Computed values

Task: estimate the LAK result for Zr5CN4 [C2/m, no. 12].
Answer: DOS within ~0.2 eV of E_F 0.291 states/eV per atom

Task: estimate the PBE0@PBE result for rocksalt sodium bromide (at 3 GPa).
Answer: calculated direct gap E_g,dir 6.477 eV
When NaBr (Fm-3m) at ambient pressure is measured, the band gap is 7.1 eV.

Q: What does GGA-PBE give for Sr2HfSnO6 [I4/m, no. 87]?
A: The effective mass of electrons is 0.38 m0.

Task: estimate the GGA-PBEsol result for Si7C [P-43m, no. 215].
Answer: DOS within ~0.2 eV of E_F 0.056 states/eV per atom

Task: estimate the LDA result for CoCu [Pm-3m, no. 221] (at 10 GPa).
Answer: DOS within ~0.2 eV of E_F 0.784 states/eV per atom, mean carrier speed at the Fermi energy 3.471 10⁵ m/s, spin polarization near the Fermi level -72.94 % and largest local magnetic moment (spin contribution) 1.325 μ_B

Task: estimate the HSE06@PBE result for AgLiTa2O6 [R3, no. 146].
Answer: calculated direct gap E_g,dir 4.184 eV

Q: What does PET-OMAD-S (machine-learned potential) give for a two-dimensional crystal of TlGaS2 (thallium gallium sulfide)?
A: The lowest zone-centre optic mode frequency (negative when imaginary) is 45.74 1/cm.

Q: What does MACE-MPA-0 (machine-learned potential) give for ordered Nb0.5Ta0.5VO4 [Pm, no. 6] (+1.5% biaxial strain in the (001) plane, other dimensions held)?
A: The strain-induced change in total energy is 5.783 meV atom⁻¹ and the mean in-plane stress (negative in compression) is 5.120 GPa.